Simulation summary

With r2SCAN, we obtain for Ca5Pt3 (space group I4/mcm) a net spin moment of 0.00 Bohr magnetons per atom.
Calculations on MgHg2Te3 (space group Cc) with r2SCAN+rVV10 yield a V/N of 34.3 A^3/atom.
Calculations on TiSnO4 (space group #65) with r2SCAN+rVV10 yield a net spin moment of 0.00 Bohr magnetons per atom.
Calculations on Y2ZrO5 (space group C2/m) with r2SCAN yield a K0 of 156 GPa.
Calculations on Tc5Si3 (space group I4/mcm) with r2SCAN yield an E_f of -0.43 eV/atom.
Calculations on TbFe6Sn6 (space group Cmcm) with r2SCAN+DMFT at 600 K with a fixed double counting yield a relative resistivity variation (assumed scattering rate 1/τ → 0.1/τ) of 6 % and a paramagnetic DMFT electronic thermal conductivity at 600 K of 7.6 W m-1 K-1.
With r2SCAN, we obtain for a (10-10)-oriented surface of TiNbAlC (space group #186) a work function of 4.13 eV.
With r2SCAN, we obtain for a (20-21)-oriented surface of Hf4GaN2 (space group #194) a work function of 3.84 eV.
Calculations on Fe4Al3Si (space group #123) with r2SCAN yield a maximum local magnetic moment of 2.56 μ_B, a net magnetization of 0.00 T, a magnitude of the spin polarisation of the Fermi-level density of states of 0.00 % and an energy advantage of parallel spin alignment over the best alternative arrangement of -28 meV per magnetic atom.
With r2SCAN+rVV10, we obtain for CaTi2SnO6 (space group #26) an E_f of -3.00 eV/atom.
With HSE06, we obtain for TiGeO4 (space group #65) a V/N of 9.8 A^3/atom.
Calculations on a (1 0 -1)-oriented surface of calcium metagermanate wollastonite (space group #2) with r2SCAN yield an ionization potential of 5.97 eV.
Calculations on AlSiTe3 (space group #162) with r2SCAN with independent particles and HSE06's gap yield a variation of the optical absorption onset with polarisation of 0.04 eV, an ε∞ (IPA) of 10.52, a theoretical maximum solar cell efficiency for a film 500 nm thick of 16.9 % and an α(589 nm) of 2.67 per μm.
Calculations on scheelite hafnium germanate with r2SCAN yield a κL along a at 300 K (BTE, r2SCAN) of 13.82 W m-1 K-1, a r2SCAN lattice thermal conductivity κL in the b direction at 300 K from the phonon Boltzmann equation of 13.82 W m-1 K-1, a lattice thermal conductivity κL in the c direction at 300 K from the phonon BTE with the r2SCAN functional of 9.71 W m-1 K-1, a phonon mean free path at which the normalized cumulative κL reaches 0.5 (BTE with r2SCAN, T = 300 K) of 56.9 nm, a Tr(κL)/3 of the isotopically pure material at 300 K (BTE, r2SCAN functional) of 12.57 W m-1 K-1 and a four-phonon scattering fraction for heat-carrying modes at 300 K from the Boltzmann transport equation with r2SCAN of 2.0 %.
Calculations on Cu3AsSe4 (space group #31) with r2SCAN+rVV10 yield a net spin moment of 0.00 Bohr magnetons per atom.
With phonons at Γ and the response to a field (r2SCAN+rVV10), we obtain for NaTl3Te2 (space group #12) an AMSET input static dielectric constant ε0 of 18.1 and a polar phonon effective energy ħω_eff of 12 meV.
Calculations on spinel Cu2GeO4 with r2SCAN+U with independent particles and r2SCAN+U's gap yield an ε∞ (IPA) of 4.74 and an α(589 nm) of 0.00 per μm.
With r2SCAN, we obtain for Cu2InGaTe4 (space group #121) an E_f of -0.35 eV/atom.
Calculations on SrZnOSe (space group #186) (temperature: 600, carriers: holes, doping: 19) with r2SCAN's bands with HSE06's correction to the gap (with spin-orbit coupling) yield a bandgap calculated with spin–orbit coupling (SOC) of 3.15 eV.
Calculations on MgBeSe2 (space group #122) with r2SCAN yield an E_f of -1.16 eV/atom.
With DD-r2SCANH with spin-orbit coupling, we obtain for CdZnTe2 (space group #122) a calculated electronic band gap of 1.78 eV.
With r2SCAN+rVV10, we obtain for niobium arsenide (space group #109) a V/N of 17.4 A^3/atom. As measured, it has a volume of 17.39 Å³/atom (diffraction).
Calculations on Ca5Pd6Ge6 (space group Im-3m) with r2SCAN, for the best-conducting or the mean polarisation (remark: above a zero of ε1 at 1.30 eV that is too damped to count) yield an Epl of the lowest plasmon mode (best-conducting or average polarization) of 14.00 eV.
With r2SCAN+DMFT at 600 K with no U on the anions and a fixed double counting, paramagnetic, from the conductivity under 0.5 eV, we obtain for Mn2FeZnN (space group #123) a plasma energy ħω_p from σ1(ω) below 0.5 eV in dynamical mean-field theory of 3.43 eV.